Calculated properties

With DFT-LDA, we obtain for HfTi3O8 (hafnium titanium oxide) (Cmmm) (+0.5% equibiaxial strain in (001)) a cell volume per atom of 10.7 A^3/atom. Calculations on VSeTe (P-6m2) ((0001) plane strained biaxially by -3.6%, remaining dimensions unchanged) with rev-vdW-DF2 yield a near-Fermi-level density of states (DOS, window half-width ≈ 0.2 eV) of 0.768 states/eV per atom, a spin polarization around the Fermi energy of -20.28 %, a largest atomic spin magnetic moment of 0.736 μB, an energy relative to the unstrained structure of 24.22 meV/atom and an average in-plane stress (tensile positive) of -4.952 GPa. With r²SCAN, we obtain for WN (P63mc) a cell volume per atom of 11.7 A^3/atom. Experimentally, WN (P-6m2) has a volume of 10.23 Å³/atom (diffraction). Calculations on VReS2Te2 (P-6m2) with vdW-DF-C09 yield a magnetic moment of 0.12 μB/atom.